Simulation summary

[DFT (r2SCAN)] Sc2NbAlB8 in P6/mmm: calculated density = 4.39 g cm⁻³, E_compound − E_competing phases = 44 meV per atom, cohesion energy = 6.33 eV atom⁻¹, electronic DOS g(E_F) = 0.18 per eV per atom
[hybrid DFT (HSE06)] CrNiNa2F7 in Imma: mean atomic volume = 12.5 Å^3/atom; vs measured: volume = 12.37 Å³/atom (diffraction)